First-principles data

Calculations on AgP2VSe6 (C2) with rSCAN yield a net magnetic moment μ of 0.2 μB per atom. As measured, it has a saturation moment per atom of 0.15 μB (isothermal magnetization).
With r2SCAN, we obtain for CoNi3Si8 (Pmmm) (remark: doubtful) a near-Fermi-level density of states (DOS, window half-width ≈ 0.4 eV) of 0.149 states/eV per atom.
Calculations on Pb4Te3Se (R3m) with PET-OMat-S (machine-learned potential) yield a single-crystal elastic constant C44 of 21.76 GPa, a VRH Poisson's ratio of 0.296, a vL (polycrystal) of 2.530 km s⁻¹, a S-wave velocity of the polycrystalline material of 1.362 km s⁻¹ and a θD^el of 138.7 K.
With PET-OMat-S (machine-learned potential), we obtain for Mg2TiGeO6 (R3) (at 10 GPa) a volume per atom of 10 Å^3/atom.
Calculations on Bi2Sb2Se3Te3 (R3m) (-1% [1-100] uniaxial strain) with PBE+D3(BJ) yield a strain energy Es of 0.548 meV/atom and a tension-positive uniaxial stress of -0.580 GPa.
With PBE, we obtain for Hf2TiTaSi4 (Pmm2) a formation enthalpy of -0.4 eV per atom.
With PBEsol+U, we obtain for CaCr2O4 (Fd-3m) (no spin) (remark: doubtful: it includes the strain energy of another functional's geometry) an energy referenced to the state obtained from a ferromagnetic (FM) initial guess of 3011 meV per Cr atom.
Calculations on titanium(IV) oxide (TiO2) (Fd-3m) with LDA yield a volume per atom of 24 Å^3/atom. Experiment gives TiO2 (P42/mnm) a volume of 10.41 Å³/atom (diffraction).
With PET-OMat-S (machine-learned potential), we obtain for WCrO6 (P4/mmm) an incompressibility of 141 GPa.
With PBE+D3(BJ), we obtain for MoSSe (P-6m2) (under biaxial strain of -0.8% in the (0001) plane) a strain energy Es of 2.042 meV/atom and a mean in-plane normal stress in the tension-positive convention of -2.070 GPa.
With PBE, we obtain for Cs2NaInF6 double perovskite a crystal density of 4.612 g/cm^3, a mean NN distance of 2.370 Å, a cell length a of 9.067 Å and a ⟨d⟩ from the In site to its 6 NNs of 2.125 Å. Experimentally, it has a density of 4.87 g/cm³ (K2NaCrF6 type, X-ray density) and a = 8.905 Å (K2NaCrF6 type, Guinier powder X-ray diffraction).
Calculations on O (P3221) with HSE06 yield a calculated bandgap energy of 6.0 eV.
Calculations on RuFe (Pm-3m) with WC yield a volume per atom of 13 Å^3/atom.
With r2SCAN, we obtain for W4Mo3N7 (P-6m2) (under biaxial strain of +1.2% in the (11-20) plane) a near-Fermi-level density of states (DOS, window half-width ≈ 0.4 eV) of 0.552 states/eV per atom, a strain energy Es of 6.833 meV/atom and a mean in-plane normal stress in the tension-positive convention of 8.843 GPa.
With rev-vdW-DF2, we obtain for BeGeF4 (Pnma) a conduction-band effective mass of 1.04 m_0.
With Stillinger-Weber (force field), we obtain for HgZnS2 (Cm) (+1.6% biaxial strain in the (001) plane) a strain energy Es of 3.482 meV/atom and a mean in-plane normal stress in the tension-positive convention of 1.569 GPa.